Simulation summary

Task: estimate the GGA-PBEsol result for magnesium titanate in C2/m, No. 12.
Answer: mean atomic volume 10.4 A^3/atom
When MgTiO3 (R-3) is measured, the volume is 10.26 Å³/atom (diffraction).

Q: What does PET-OMat-S (machine-learned potential) give for Sb in Pm-3m?
A: The mean atomic volume is 29.6 A^3/atom.
When it is measured, the volume is 31.55 Å³/atom (diffraction).

Task: estimate the MACE-MPA-0 (machine-learned potential) result for BaCuTiO4 in I4mm, No. 107 (at 8 gigapascals).
Answer: mean atomic volume 12.4 A^3/atom

Task: estimate the rev-vdW-DF2 result for 1T-iridium ditelluride.
Answer: mean atomic volume 25.4 A^3/atom
Measurements on IrTe2 (C2) find a volume of 23.77 Å³/atom (100 K, diffraction).

Task: estimate the GGA-PBE result for Ta6CN2 in P312, No. 149 (-1.6% (10-10) biaxial strain).
Answer: mean atomic volume 13.3 A^3/atom

Q: What does r²SCAN give for rock-salt scandium phosphide?
A: The mean atomic volume is 18.8 A^3/atom.
As measured, it has a volume of 18.74 Å³/atom (diffraction).

Q: What does DFT-LDA give for CoNi3 in R-3m, No. 166 (+1.5% (0001) biaxial strain)?
A: The mean atomic volume is 10.2 A^3/atom.

Q: What does PET-OMAD-S (machine-learned potential) give for SnSi4C5 in R3m, No. 160?
A: The mean atomic volume is 11.4 A^3/atom.

Task: estimate the SevenNet-0 (machine-learned potential) result for lutetium tantalate in P-4m2, No. 115 (at 4.5 gigapascals).
Answer: mean atomic volume 10.9 A^3/atom
Experiment gives LuTaO4 (P2/c) at ambient pressure a volume of 11.92 Å³/atom (diffraction).

Task: estimate the MACE-MPA-0 (machine-learned potential) result for Pb6SnSe7 in I4/mmm, No. 139.
Answer: mean atomic volume 29.9 A^3/atom

Task: estimate the GGA-PBE result for TiVO4 in Pmn21.
Answer: mean atomic volume 11.4 A^3/atom

Q: What does PW91 give for molybdenum diboride in P63/mmc, No. 194 (at 8 gigapascals)?
A: The mean atomic volume is 9.0 A^3/atom.
Experimentally, MoB2 (P6/mmm) at ambient pressure has a volume of 8.36 Å³/atom (diffraction).